{"compound": "alpha-lithia", "method": "r²SCANh", "remark": "without LO-TO splitting", "top zone-centre optical mode [cm^-1]": 551, "experiment": "highest zone-centre phonon 520 cm⁻¹ (antifluorite, powder, Raman spectroscopy)"}
{"compound": "Dy3TaO7", "space_group": "C2221", "method": "r²SCAN0", "remark": "without LO-TO splitting", "top zone-centre optical mode [cm^-1]": 923}
{"compound": "defect chalcopyrite cadmium gallium telluride", "method": "HSEsol", "remark": "without LO-TO splitting", "top zone-centre optical mode [cm^-1]": 223, "experiment": "highest zone-centre phonon 234 cm⁻¹ (Raman scattering)"}
{"compound": "CuGaSnS4", "space_group": "I-4", "method": "r²SCANh", "remark": "without LO-TO splitting", "top zone-centre optical mode [cm^-1]": 361}
{"compound": "K₃InP₂", "space_group": "Ibam", "method": "HSE06", "remark": "without LO-TO splitting", "top zone-centre optical mode [cm^-1]": 275}
{"compound": "ZnAlSbTe", "space_group": "R3m", "method": "HSE06", "remark": "without LO-TO splitting", "top zone-centre optical mode [cm^-1]": 323}
{"compound": "BaFe₂O₄ (barium monoferrite)", "space_group": "Cmc2₁", "method": "r²SCAN+U", "remark": "without LO-TO splitting", "top zone-centre optical mode [cm^-1]": 777}
{"compound": "γ-Bi₂MoO₆", "method": "r²SCANh", "remark": "without LO-TO splitting", "top zone-centre optical mode [cm^-1]": 973, "experiment": "highest zone-centre phonon 853 cm⁻¹ (gamma, powder, Raman)"}
{"compound": "alpha′H-C2S", "space_group": "Pnma", "method": "r²SCAN0", "remark": "without LO-TO splitting", "top zone-centre optical mode [cm^-1]": 1022}
{"compound": "copper(II) molybdate-III", "method": "r²SCAN+U", "remark": "without LO-TO splitting", "top zone-centre optical mode [cm^-1]": 890}
{"compound": "SrIn₂Se₄", "space_group": "Fddd", "method": "r²SCANh", "remark": "without LO-TO splitting", "top zone-centre optical mode [cm^-1]": 252}
{"compound": "Ba₃NiO₄", "space_group": "Pbam", "method": "r²SCAN", "remark": "without LO-TO splitting", "top zone-centre optical mode [cm^-1]": 541}
{"compound": "Ba₂HgI₆", "space_group": "P2₁/c", "method": "r²SCAN+rVV10", "remark": "without LO-TO splitting", "top zone-centre optical mode [cm^-1]": 156}
{"compound": "Sr₃Fe₃SbSi₂O₁₄", "space_group": "P321", "method": "r²SCAN+U", "remark": "without LO-TO splitting", "top zone-centre optical mode [cm^-1]": 987}
{"compound": "orthorhombic perovskite calcium hafnium oxide", "method": "r²SCAN", "remark": "without LO-TO splitting", "top zone-centre optical mode [cm^-1]": 794}
{"compound": "In₃AlP₄", "space_group": "P4̄3m", "method": "HSEsol", "remark": "without LO-TO splitting", "top zone-centre optical mode [cm^-1]": 407}